Simulation summary

r2SCAN+rVV10 predicts that Pb3Se4 in C2 has a formation energy of -0.53 eV/atom.
GW (G0W0 from r2SCAN) gives PbHg2F6 in Immm a calculated band gap of 4.24 eV.
DFT (PBEsol) gives NaSr11Ti8V4N24 in P4mm a density of 4.76 g/cm³, an energy above competing phases of 55 meV/atom and a states at Fermi level of 0.16 per eV per atom.
the learned potential PET-MAD, at its own relaxed structure and not DFT's predicts that HfO2 in P21/m has a volume in a learned potential, at its own relaxed structure of 11.59 Å³ per atom, a formation energy in a learned potential, at its own relaxed structures of -3.782 eV per atom and an energy above rivals in a learned potential, at its own relaxed structures of 27 meV per atom. When HfO2 (P21/c) is measured, the volume is 11.53 Å³/atom (diffraction). When HfO2 (phase not stated) is measured, the formation enthalpy is -266 kcal/mol (298 K).